Formula, Symmetry, System, Functional, Remark, Largest spin moment on one atom [μB], lab value
cubic EuTe (europium telluride), Fm-3m, "(001) slab, 15.9 Å film", revPBE, -, 7.033, -
tetragonal CoRh2O4 (cobalt rhodite), I41/amd, -, LAK, -, 2.620, "CoRh2O4 (Fd-3m): ordered moment 3.11 μB (for Co, at 4 K, by neutron diffraction, on a powder)"
Mg3MnO4, C2/m, -, HSE06 hybrid DFT, -, 4.211, -
monoclinic chromium(III) chloride, -, "2D sheet, 2 layers", rSCAN, -, 2.776, -
SrO (strontium oxide), -, "film with its surfaces parallel to the (001) planes, about 13 Å thick, with Co for the outermost Sr", DFT (PBEsol), -, 2.467, -
Mg2GeSiO6, R3, "Ga substituting for Mg (site 2 of 2), 1 in 8", DFT (PBEsol), doubtful, 0.376, -
rhombohedral Fe1 Ni1 Sb1, R3m, -, r2SCAN meta-GGA, -, 3.294, -
rhombohedral Bi2 Fe1 La1 O6, R3, -, DFT-LDA, -, 4.067, -